According to HSE06, CuAlSeS (space group Cc) has a theoretical band gap of 2.68 eV.
According to r²SCAN+rVV10, Eu2Br5 (space group P21/m) (remark: the magnetic order is undecided) has a net moment of 1.86 μB per atom.
At the r²SCAN+rVV10 level, FePdSb6 (space group C2/m) shows a shear modulus of 57 GPa and a Young's modulus of 142 GPa.
According to r²SCAN, the (31-1) surface of Y2Zr2N3 (space group C2/m) has an adsorption energy of F by r2SCAN of -2.849 eV.
According to r²SCAN, Dy2CuGe2O8 (space group Cm, monoclinic) has a volume of 11.8 Å³ per atom.
At the r²SCAN+rVV10 level, matlockite-type SrClF (space group P4/nmm) shows a volume of 19.4 Å³ per atom. As measured, SrClF (P4/nmm) has a volume of 19.74 Å³/atom (diffraction).
At the HSE06 level, Cu2Ga2Te3S (space group C2) shows an energy of formation of -0.47 eV per atom.
At the r²SCAN+rVV10 level, GeSi2S6 (space group C2/c, monoclinic) shows a binding energy of a hydrogen-like donor of 157.0 meV, an orbital radius of a hydrogen-like donor of 5.8 Å and a static permittivity that screens a point charge of 8.0.
According to r²SCAN, the point defect Mn(i) in MgAl6O10 (space group Cm, monoclinic) (remark: with the framework broken) has a binding energy of one added Mn atom of -4.11 eV.
According to r²SCAN+DMFT at 600 K with a fixed double counting, Co10GaB3 (space group Fm-3m, cubic) (double counting: fixed, kelvin: 600) has a magnetic ions' share of the states at the poorer edge of the gap by DMFT, taken as 0 if there is no gap or a wide band sets it of 0.00 %.
At the r²SCAN level, ordered HgTe0.25S0.75 (space group Pmn21, orthorhombic) shows a density of 7.56 g/cm³, an energy above competing phases of 38 meV/atom and a cohesive energy of 1.81 eV/atom.
At the r²SCAN+rVV10 level, LaAg3Sn2 (space group P6/mmm, hexagonal) shows an energy of formation of -0.20 eV per atom.
According to r²SCAN, CaAg2O4 (space group I41/a) has a bulk modulus of 111 GPa.
According to HSE06+D3, PtPS (space group Pbcn) has a theoretical band gap of 2.40 eV.
At the the study of doping limits (r²SCAN, against HSE06's band edges) level, Cd2P2O7 (space group C2/c) shows a n-type doping limit below the conduction-band bottom of 0.27 eV and a p-type doping limit above the valence-band top of 0.82 eV.
At the r²SCAN level, LaSnO (space group P4/nmm) shows an energy of formation of -2.33 eV per atom.